Computed values

1. antifluorite Mg2Ge (Fm-3m): PBE+D3 compression modulus 53 GPa [measured: bulk modulus = 54.6 GPa (Voigt average from measured stiffnesses)]
2. SnGe3Te4 (C2/m): PET-OMAD-S (machine-learned potential) compression modulus 47 GPa [measured: SnGe3Te4 (alloy, R3m): bulk modulus = 34 GPa (resonant ultrasound spectroscopy at room temperature)]
3. fcc nickel: GGA-PBE compression modulus 196 GPa [measured: bulk modulus = 188 GPa (fcc, 0 K)]
4. body-centered cubic molybdenum: r²SCAN compression modulus 272 GPa [measured: bulk modulus = 272.5 GPa (bcc)]
5. AlGa3N4 (Pm-3m): GFN1-xTB (tight binding) compression modulus 115 GPa
6. elpasolite Cs2NaYF6 (Fm-3m): PET-MAD-S 1.6+D3(BJ) (machine-learned potential) compression modulus 40 GPa
7. Al2NP (P3m1): PET-OMAD-S (machine-learned potential) compression modulus 112 GPa
8. hexagonal NSc3Te3 (P-62m): PET-OMat-S (machine-learned potential) compression modulus 46 GPa
9. α-calcium fluoride: LDA+U compression modulus 102 GPa [measured: bulk modulus = 82.71 GPa (single crystal)]
10. tetragonal ordered Ge0.75Sn0.25 (P-4m2): GFN1-xTB (tight binding) compression modulus 69 GPa
11. hexagonal titanium (P6/mmm): spline MEAM (force field) compression modulus 111 GPa [measured: bulk modulus = 107 GPa (equation of state from high pressure-temperature diffraction)]
12. TaV2N3 (P-6m2): MACE-MPA-0 (machine-learned potential) compression modulus 254 GPa
13. trigonal Al3As5Ga3P (P3m1): GFN1-xTB (tight binding) compression modulus 59 GPa
14. orthorhombic Cd3Pt3SnZn (Pmm2): PET-OMat-S (machine-learned potential) compression modulus 76 GPa
15. hexagonal CdHf5 (P-62m): SevenNet-0 (machine-learned potential) compression modulus 95 GPa
16. Ga5Al3As4Sb4 (Cm): SevenNet-l3i5 (machine-learned potential) compression modulus 50 GPa